Simulation summary

Formula & Symmetry & Theory & Result & experiment \\
\hline
cubic Na$_{4}$BrF$_{3}$ & Pm$\bar{3}$m, cubic & DFT-PBEsol & isotropic shear modulus μ (Hill approximation) 20.35 GPa; Young's modulus (Voigt–Reuss–Hill average) 50.76 GPa; max. Γ phonon freq. (computed cell) 359.1 cm^-1; Hill-averaged Poisson ratio 0.247; polycrystalline longitudinal sound velocity 4.648 km s⁻¹; aggregate shear-wave velocity V$_{S}$ 2.694 km s⁻¹ & - \\
cubic Li$_{2}$AuIn & F$\bar{4}$3m, cubic & PET-OMAD-S (machine-learned potential) & isotropic shear modulus μ (Hill approximation) 19.85 GPa; Young's modulus (Voigt–Reuss–Hill average) 53.71 GPa; C$_{11}$ 69.47 GPa; C$_{12}$ 56.49 GPa; C$_{44}$ 40.09 GPa; Hill-averaged Poisson ratio 0.353 & - \\
rhombohedral KYS$_{2}$ & R$\bar{3}$m, rhombohedral & WC & isotropic shear modulus μ (Hill approximation) 30.41 GPa; Young's modulus (Voigt–Reuss–Hill average) 75.00 GPa; C$_{11}$ 97.82 GPa; C$_{12}$ 25.73 GPa; C$_{13}$ 24.97 GPa & - \\
NbTiCN & P3m1 & SevenNet-0 (machine-learned potential) & isotropic shear modulus μ (Hill approximation) 115.9 GPa; Young's modulus (Voigt–Reuss–Hill average) 302.4 GPa; C$_{11}$ 435.2 GPa; C$_{12}$ 166.7 GPa; C$_{13}$ 132.9 GPa; C$_{33}$ 596.7 GPa & NbTiCN (alloy, Fm-3m): Young's modulus 460 GPa (sound velocity) \\